First-principles data

Formula  Symmetry  System  measured  Method  Remark  Result
silver sulfide AgS$_2$  Fmmm  2D sheet, 3 layers  -  LDA  -  density of states within about 0.2 eV of the Fermi level 0.128 states/eV per atom
CaMgCu  P4/nmm  (100) surface, 16.9 Å film  -  PBEsol  -  density of states within about 0.2 eV of the Fermi level 0.689 states/eV per atom
IrSi  P21/c  (100) surface, 16.8 Å film  -  r2SCAN+rVV10  -  density of states within about 0.2 eV of the Fermi level 0.314 states/eV per atom
eta-Mn3N2  I4/mmm  -  ordered moment 3.4 μB (for Mn, 11 K, neutron powder diffraction)  HSE06  not the ground state  density of states within about 0.2 eV of the Fermi level 0.249 states/eV per atom; spin polarisation near the Fermi level -27.41 %; largest spin moment on one atom 3.688 μB